First-principles data

Formula	Symmetry	experiment	Method	Result
YPd4Au	F-43m	-	DFT (r2SCAN)	absorptive part of the interband relative permittivity at 0.5 eV 65; absorptive part of the interband relative permittivity at 0.75 eV 33; absorptive part of the interband relative permittivity at 1 eV 30; absorptive part of the interband relative permittivity at 1.25 eV 39; absorptive part of the interband relative permittivity at 1.5 eV 26; absorptive part of the interband relative permittivity at 2 eV 22
LaMg4Rh2	P42/mnm	-	DFT (r2SCAN)	reflectivity for light of wavelength 450 nm 57 %; reflectivity for light of wavelength 550 nm 60 %; reflectivity for light of wavelength 633 nm 64 %; reflectivity for light of wavelength 650 nm 65 %
CuAuZn5	Imma	-	DFT (r2SCAN)	Cu 3d projected DOS at the Fermi level (states/eV per Cu atom) 0.052; Au 5d projected DOS at the Fermi level (states/eV per Au atom) 0.042; Zn 3d projected DOS at the Fermi level (states/eV per Zn atom) 0.005
Cs3InS3	C2/m	-	r2SCAN+rVV10	density of states effective mass for electrons 0.36 m_0; effective DOS Nc (T = 300 K) 5.5e+18 per cm³; CB1–CB2 separation 0.90 eV; hole eff. mass 7.9 m_0; mh* (DOS) 7.4 m_0; hole effective density of states (Nv) at 300 K 5e+20 per cm³
KNa2GdI6	C2	-	r2SCAN+rVV10 shifted to the HSE06 gap	refractive index along c* at a wavelength of 589 nm 1.82; n (E ∥ a, λ = 589 nm) 1.84; RI at 589 nm (along b) 1.84
hexagonal Li3Sb	-	band gap 1.0 eV (hexagonal, n-type photocathode); Li3Sb (Fm-3m): smallest direct gap 3.1 eV (film, optical)	hybrid DFT (HSE06)	computed minimum direct energy gap 2.43 eV; bandgap calculated with spin–orbit coupling (SOC) 0.73 eV; computed lowest direct bandgap including spin-orbit interaction 2.22 eV
Sr2CrRuO6	C2/m	-	r2SCAN+U shifted to the HSE06 gap	computed absorption onset energy minus bandgap 0.26 eV; direct-transition absorption onset at α = 10 × 10⁴ cm⁻¹ 2.48 eV; direct contribution to the absorption coefficient at 589 nm 0.0064 per μm; ideal PCE at 0.5 μm absorber thickness (direct transitions only) 15.3 %
NiCu4	R-3m	-	DFT (r2SCAN)	mean Bader atomic volume of nickel 11.2 Å³; mean Bader atomic volume of copper 11.2 Å³